crystal & symmetry & method & calculated energy gap [eV] & experiment \\
\hline
Sr2FeO3 & Immm & HSE06 & 2.50 & - \\
cubic Li-Ca-Tl-Pb compound LiCaTlPb & F-43m & HSE06 & 0.00 & - \\
tetragonal Ti-Ni-Zn compound TiNi$_6$Zn & P4/mmm & r2SCAN & 0.00 & - \\
HfFeRhAl & F-43m & HSE06 & 0.68 & - \\
hexagonal NbSeS & P6$_3$mc & HSE06 & 0.60 & - \\
orthorhombic magnesium tin chloride MgSn$_3$Cl$_8$ & C222 & HSE06 & 2.40 & - \\
monoclinic magnesium manganese telluride MgMnTe$_4$ & P2$_1$/c & HSE06 & 1.11 & - \\
rhombohedral Fe-Ni-Pt compound FeNi$_6$Pt$_{12}$ & R-3 & r2SCAN & 0.00 & - \\
hexagonal francium gallium germanide FrGaGe & P-6m2 & HSE06 & 0.13 & - \\
monoclinic silver indium aluminum telluride AgInAl$_4$Te$_8$ & C2 & HSE06 & 1.23 & - \\
cubic thorium uranium nitride Th$_2$U$_2$N$_7$ & Fd-3m & HSE06 & 0.00 & - \\
orthorhombic AgSnTeSe$_4$ & Imma & HSE06 & 0.00 & - \\
monoclinic cobalt(II) iodate (Co(IO$_3$)$_2$) & P2$_1$ & HSE06 & 3.69 & band gap 3.7 eV (powder, optical absorption edge) \\
orthorhombic BaTe$_2$O$_6$ & Cmcm & HSE06 & 3.33 & - \\
RaYbSi4N7 & P63mc & HSE06 & 3.54 & - \\
monoclinic Li$_2$(SH)(SeH) & Pm & HSE06 & 4.15 & - \\
monoclinic CsPdI$_2$Br$_6$ & C2 & HSE06 & 1.28 & - \\
cubic La-Mg compound La$_3$Mg$_5$ & Im-3m & r2SCAN & 0.00 & - \\
triclinic PdB$_2$S$_4$O$_{16}$ & P-1 & GW (G₀W₀@r2SCAN) & 4.82 & - \\
monoclinic C$_{10}$H$_{18}$Al$_2$N$_2$O$_{12}$ & C2 & HSE06 & 6.62 & - \\
Na2ZnSiO4 & Pc & HSE06 & 5.11 & - \\
Ag2ScTi2S6 & P-31m & r2SCAN & 0.00 & - \\
tetragonal cesium titanium bromide Cs$_2$TiBr$_4$ & I4/mmm & HSE06 & 2.66 & - \\
orthorhombic antimony tetroxide (SbO$_2$) & Pnna & HSE06 & 3.30 & SbO2 (phase not stated): optical gap 2.95 eV (UV spectroscopy) \\
orthorhombic cobalt zirconium silicide Co$_2$ZrSi & Cmcm & r2SCAN & 0.18 & - \\
Tl2Cu2TeO6 & C2/m & HSE06 & 2.25 & - \\
monoclinic K-Pb compound K$_4$Pb$_9$ & P2$_1$/m & HSE06 & 0.49 & - \\
tetragonal cesium silver copper fluoride Cs$_2$AgCuF$_6$ & I4/mmm & r2SCAN & 0.67 & - \\
monoclinic potassium manganese tungsten oxide KMnW$_2$O$_8$ & C2/m & HSE06 & 3.46 & - \\
C5H9NO6P2S & P-1 & HSE06 & 4.83 & - \\
monoclinic Ti-Ni-Pt compound TiNiPt$_3$ & C2/m & r2SCAN & 0.00 & - \\
tetragonal europium(II) bromide (EuBr$_2$) & P4/n & HSE06 & 3.33 & - \\